First-principles data

crystal  symmetry  system  method  calculated VBM–CBM gap [eV]  lab value
InS (indium(II) sulfide)  R$\bar{3}$m  under biaxial strain of -3% in the (0001) plane  LDA  1.19  unstrained InS (Pnnm): band gap = 1.9 eV (single crystal, 300 K, optical measurements)